First-principles data

DFT (PBEsol) predicts that germanium-site gallium (GaGe) (site 1 of 2) in monoclinic GeSi₂N₄ (Pm, no. 6) (substitution level 1/4) has an energy of substitution of 1.0 eV. DFT (PBEsol) gives Cd substituting for Ga in In2GaAlO6 (R3) (1 in 4) an energy of substitution of 4.1 eV. DFT (PBEsol) gives the neutral lithium interstitial (Liᵢ) in tetragonal Lu₂NbVO₈ (I-4, no. 82) (24-atom supercell) a maximum host-atom displacement of 0.170 Å. DFT (PBE) predicts that the (0 1 0) face of orthorhombic ordered W₀.₅Mo₀.₅ (Cmmm, no. 65) (t_film = 9.0 Å) has a workfunction of 4.7 eV. DFT (PBEsol) predicts that monoclinic Al₃In₂GaP₃As₃ (Cm, no. 8) (remark: doubtful) has an average high-frequency dielectric constant of 10.42 and a static refractive index n(0) averaged over directions of 3.228. PBE+D3(BJ) gives monoclinic ordered Hf₀.₅Zr₀.₅Se₂ (C2/m, no. 12) a formation energy from the elements of -1.3 eV/atom. DFT (PBE) predicts that the (0 0 1) face of monoclinic ordered Ge₀.₅Si₀.₅O₂ (P2₁/c, no. 14) (t_film = 4.7 Å) has an ionization potential (IP) of 8.1 eV. PET-MAD-S 1.6 (machine-learned potential) predicts that the (11-20) surface of Si2CGe (P3m1) (3.5 Å film) has a surface formation energy of 0.4 J/m². DFT (PBEsol) gives Na2TaNbO6 (C2) a ρ of 5.108 g cm⁻³, an average nearest-neighbour interatomic distance of 2.037 Å, a length of lattice vector a of 5.154 Å, a b of 9.636 Å, a c-axis lattice parameter of 5.563 Å and a β (conventional cell) of 101.9 deg. PBE+D4 predicts that the (0 0 1) face of tetragonal ordered In₀.₅Ga₀.₅Bi (P-4m2, no. 115) (t_film = 14.2 Å) (remark: doubtful: it includes the strain energy of another functional's geometry) has a surface formation energy of 0.5 J/m². DFT (PBE) gives ZrTiSe3S (Amm2) (remark: doubtful: it includes the strain energy of another functional's geometry) a ΔH_mix relative to ZrTiS₄ (Cmmm) and ZrTiSe₄ (Cmmm) of 3.273 meV per atom. DFT (PBEsol) gives a neutral antimony-on-aluminum antisite defect (SbAl) (site 5 of 5) in rhombohedral ordered AlP₀.₂As₀.₆Sb₀.₂ (R3m, no. 160) (70-atom supercell) an average outward displacement of the defect's nearest neighbors of 0.280 Å and a maximum host-atom displacement of 0.323 Å. PBE0@PBE gives the (1 1 1) face of cubic C (carbon) (Fd-3m, no. 227) (H-capped slab of thickness 18.5 Å) an electron affinity of 0.5 eV. PET-MAD-S 1.6 (machine-learned potential) predicts that monoclinic Cu₂Al₃ (C2/m, no. 12) has a volume per atom of 14 A^3/atom. r2SCAN meta-GGA gives tetragonal CuO (cupric oxide) (P4₂/mmc, no. 131) (remark: doubtful: it includes the strain energy of another functional's geometry) a formation energy from the elements of -0.7 eV/atom. In experiments on CuO (monoclinic, C2/c), the formation enthalpy is -157.3 kJ/mol. DFT (PBEsol) gives TiCo (Pm-3m) (remark: not the ground state) a volume per atom of 13 A^3/atom. optB86b-vdW predicts that the (0 1 0) face of orthorhombic TiGe₂ (titanium digermanide) (Immm, no. 71) (t_film = 7.0 Å) (remark: doubtful: it includes the strain energy of another functional's geometry) has a surface formation energy of 1.6 J/m². HSE06@PBE gives the (0 0 1) face of monoclinic Pb₂P₂S₇ (C2, no. 5) (t_film = 14.6 Å) a calculated minimum direct band gap of 2.786 eV. DFT (PBEsol) predicts that the (11-20) face of CuPt-ordered Ga₀.₅Al₀.₅As (t_film = 18.0 Å) has an ionization potential (IP) of 5.1 eV. PBE+SOC predicts that cubic Pt (platinum) (Fm-3m, no. 225) has an electronic DOS in a window of about ±0.2 eV centered on the Fermi energy of 1.631 states/eV per atom and a mean Fermi velocity ⟨vF⟩ of 3.925 10⁵ m/s. r2SCAN meta-GGA predicts that a neutral nitrogen vacancy (VN) (site 2 of 4) in α-silicon nitride (P31c, no. 159) (28-atom supercell) has a calculated maximum bandgap in the neighbourhood of the Fermi energy of 2.528 eV and a calculated HOMO-LUMO gap of 0.000 eV. As measured, undoped Si3N4 (P31c) has an optical gap of 5.6 eV (powder, diffuse reflectance edge). DFT (PBE) gives a (111) film of Nb (about 8 Å thick) a workfunction of 3.8 eV. DFT (PBEsol) predicts that the (1 0 0) face of tetragonal Ta₃Ga₂ (P4/mbm, no. 127) (t_film = 6.9 Å) has a workfunction of 4.4 eV. DFT-LDA gives the (1 1 1) face of vacancy-ordered double perovskite cesium hexachlorostannate (t_film = 6.0 Å) (remark: doubtful: it includes the strain energy of another functional's geometry) a surface formation energy of 0.1 J/m². HSE06@PBE predicts that the (1 0 0) face of monoclinic NaLaCd₄P₄ (P2/m, no. 10) (t_film = 21.0 Å) has a calculated minimum direct band gap of 1.546 eV. DFT (PBEsol) predicts that monoclinic In₄Ga₂Al₃Sb₃As₆ (Cm, no. 8) has a formation energy from the elements of -0.2 eV/atom. DFT (PBEsol) predicts that the (0 1 0) face of monoclinic TaVH (Cm, no. 8) (t_film = 6.4 Å) has a workfunction of 3.8 eV. DFT (PBE) gives a neutral aluminum-on-tantalum antisite defect (AlTa) in trigonal HfTaAlC (P-3m1, no. 164) (32-atom supercell) an average outward displacement of the defect's nearest neighbors of -0.026 Å and a maximum host-atom displacement of 0.035 Å. DFT (PBEsol) predicts that the (0 1 0) face of monoclinic CoFe (P2₁/m, no. 11) (t_film = 7.9 Å) has a surface formation energy of 2.7 J/m². HSE06 hybrid DFT gives the (11-20) face of rhombohedral ordered Cd₀.₂Hg₀.₂Zn₀.₆S (R3m, no. 160) (t_film = 5.9 Å) an ionization potential (IP) of 6.5 eV. DFT (PBEsol) gives the (1 1 0) face of rock-salt rubidium bromide (Fm-3m, no. 225) (t_film = 19.4 Å) a surface formation energy of 0.2 J/m². r2SCAN meta-GGA predicts that the (10-10) face of wurtzite Si₀.₅Ge₀.₅ (H-capped slab of thickness 16.9 Å) has a film thickness t between the outermost non-hydrogen atom centers of 14.57 Å and a d_min (non-H atoms only) of 2.386 Å.